Calculations on Mo₄Rh₃Pt₂ [C2/m] with r²SCAN yield an interband imaginary permittivity ε″ at 0.5 eV of 138, an interband imaginary permittivity ε″ at 0.75 eV of 93, an interband imaginary permittivity ε″ at 1 eV of 66, an interband imaginary permittivity ε″ at 1.25 eV of 54, an interband imaginary permittivity ε″ at 1.5 eV of 48 and an interband imaginary permittivity ε″ at 2 eV of 38.
Calculations on BaVS₃ [Cc] with r²SCAN yield a conduction-band effective mass of 3.40 m_e.
With r²SCAN, we obtain for olivine-type Cd2GeO4 [Pnma] an average volume per atom of 13.8 Å^3/atom. Experiment gives it a volume of 13.54 Å³/atom (diffraction).
With r²SCAN+rVV10, we obtain for C₁₀H₈N₂O₆V₂Zn [P1̄] a second-order elastic constant C44 of 9.5 GPa, a second-order elastic constant C55 of 22.6 GPa, a second-order elastic constant C66 of 11.4 GPa, a second-order elastic constant C14 of 1.4 GPa, a second-order elastic constant C15 of 4.9 GPa and a second-order elastic constant C16 of 6.2 GPa.
Calculations on Fr₂DyAgCl₆ [Fm3̄m] with r²SCAN+rVV10 yield a shortest Dy–Cl bond length of 2.62 Å, a shortest Ag–Cl bond length of 2.71 Å and a shortest Fr–Cl bond length of 3.77 Å.
With r²SCAN, we obtain for TaH [Cccm] a bandwidth of hyperbolic dispersion of 0.00 eV and a mean interband ε″ (800–2500 nm) of 30.
With r²SCAN+rVV10, we obtain for Rb₄PoSe [P4/mmm] a ΔHf of -1.15 eV/atom.
Calculations on Sr₃Au₄Sn₄ [Immm] with r²SCAN yield an interband imaginary permittivity ε″ at 0.5 eV of 57, an interband imaginary permittivity ε″ at 0.75 eV of 38, an interband imaginary permittivity ε″ at 1 eV of 28, an interband imaginary permittivity ε″ at 1.25 eV of 22, an interband imaginary permittivity ε″ at 1.5 eV of 20 and an interband imaginary permittivity ε″ at 2 eV of 11.
With r²SCAN, we obtain for Pd₃Zn₇ [C2/m] a Pd 4d projected DOS at the Fermi level (states/eV per Pd atom) of 0.18 and a Zn 3d projected DOS at the Fermi level (states/eV per Zn atom) of 0.007.
Calculations on KNaCaMg₅Si₈O₂₂F₂ [C2] with r²SCAN yield an E_above_hull of 0.0 meV/atom, a cohesive energy of 5.97 eV/atom and a crystal density of 3.05 g cm⁻³.
Calculations on Rb₃SbSe₄ [I4̄3m] with r²SCAN+rVV10 shifted to the HSE06 gap yield a refractive index in the long-wavelength limit of 2.14, a high-frequency dielectric constant of 4.56, a n at 589 nm of 2.30, a direct absorption edge (α = 1 μm⁻¹) of 2.85 eV, a calculated absorption onset relative to the band gap of 0.28 eV and a direct absorption edge (α = 10 μm⁻¹) of 3.06 eV.
With r²SCAN, we obtain for Sr₄Pd₂Ga₃ [C2/m] a shortest Pd–Ga bond length of 2.59 Å and a shortest Sr–Pd bond length of 3.08 Å.
Calculations on Hf2RhGa2 [C2/m] with r²SCAN yield a Drude plasma frequency of 3.18 eV, a √⟨v_F²⟩ of 3.82 ×10⁵ m/s, a figure of merit ρ0λ of 19.9 ×10⁻¹⁶ Ω m², a minimum plasma energy ħω_p of 2.35 eV, a largest intraband plasma frequency of 3.55 eV and a ρλ product along the best axis of 16.4 ×10⁻¹⁶ Ω m².
Calculations on As₂Te₂S [P1̄] with GW (G₀W₀@r²SCAN) yield a calculated energy gap of 1.01 eV.
With r²SCAN, we obtain for Hf₂NbGe [P4/mmm] a wavelength of the reflectance dip of 540 nm and a reflectance at the dip of 49 %.
Calculations on LaIr₂O₆ [P3̄1m] with r²SCAN yield a mh (∥ ab) of 2.6 m_e and a mh* (∥ c) of 8.1 m_e.